DFT results

Calculations on ZnAl (R-3m) (+1% biaxial strain in the (0001) plane) with PBE+D3 yield a frequency of the lowest Γ-point optical mode (negative values denote imaginary frequencies) of 108.5 cm⁻¹.
Experimentally, unstrained AlLaO3 (Pm-3m) has a volume of 11.11 Å³/atom (diffraction). With MACE-MPA-0+D3(BJ) (machine-learned potential), we obtain for cubic perovskite AlLaO3 ([110] axis strained uniaxially by +1%) an average volume per atom of 11 Å³/atom.
With PBEsol, we obtain for a sheet of MoS2 an EA of 4.1 eV.
Calculations on AgAl3 (P4/mmm) (-3% biaxial strain parallel to (001)) with PBE yield an E(ε) − E(0) of 19.41 meV atom⁻¹ and a mean biaxial stress (tension positive) of -6.541 GPa.